Calculated properties

r²SCAN predicts that the (201) surface of ZrTi4Be5 (P4/mmm) has a surface energy of 2.65 J/m2.
r²SCAN predicts that intermetallic Mn3Co3Ga2 (R3m) has a bulk modulus of 145 GPa.
As measured, Mn3WO6 (R-3) has a volume of 11.96 Å³/atom (diffraction). HSE06 gives Mn3WO6 (R-3) a volume of 11.9 Å³/atom.
r²SCAN gives the (310) surface of Ca3V2O8 (C2/m) a surface energy of 0.72 J/m2.
RPBE gives the (110) face of Heusler Co2MnGa (Fm-3m) (slab: large) an adsorption energy of H by RPBE of -0.78 eV, an adsorption energy of S by RPBE of -2.371 eV and an adsorption energy of H less that of S by RPBE of 1.59 eV.
r²SCAN predicts that intermetallic ZrTiAl (P63/mmc) has a density of 4.87 g/cm³, an energy above competing phases of 63 meV/atom, a cohesive energy of 4.99 eV/atom and a states at Fermi level of 0.63 per eV per atom.
r²SCAN predicts that the (411) face of intermetallic NbPt8 (I4/mmm) has a surface energy of 2.00 J/m2.
HSE06 gives double perovskite Ba2YSbO6 a theoretical least direct gap of 5.69 eV and a theoretical band gap with spin-orbit coupling of 5.69 eV.
the study of doping limits (r2SCAN+rVV10, against HSE06's band edges) gives cesium bismuth copper sulfide (CsBi2CuS4) (Cmc21) a n-type doping limit below the conduction-band bottom of 0.27 eV and a p-type doping limit above the valence-band top of 0.16 eV.
the study of adsorption in HSE06 (starting from r2SCAN's structures) gives the (001) face of CuIn2PSe2 (I-4m2) an adsorption energy of H by HSE06 of 1.47 eV.
In experiments on RbTaCl6 (phase not stated), the formation enthalpy is -1363.9 kJ/mol (single crystal, 298 K). r2SCAN+rVV10 predicts that rubidium tantalum chloride (RbTaCl6) (R-3) has a formation energy of -1.89 eV/atom.
r2SCAN, against HSE06's band edges predicts that silicon in an interstitial position in Hf2ON2 (P1) has a defect's donor level, below the conduction-band bottom of 0.34 eV.
r2SCAN, against HSE06's band edges gives a substitutional copper impurity at the aluminum site in YAM (yttrium aluminum monoclinic) a defect's donor level, below the conduction-band bottom of 4.98 eV, a defect's acceptor level, above the valence-band top of 2.40 eV, a defect's deepest level, from the nearer band edge of 2.40 eV, a peak of the defect's emission of 2.53 eV and a defect's classical barrier to capture of 1.45 eV.
LDA predicts that indium hafnium nitride (InHf3N2) (P63/mmc) has a bulk modulus of 197 GPa.
HSE06 gives mercury manganese aluminum selenide (HgMnAl4Se8) (P-4) a theoretical band gap of 2.62 eV.
r²SCAN gives BaMg2Au3 (Cmcm) a density of 8.94 g/cm³, an energy above competing phases of 23 meV/atom, a cohesive energy of 3.29 eV/atom and a states at Fermi level of 0.43 per eV per atom.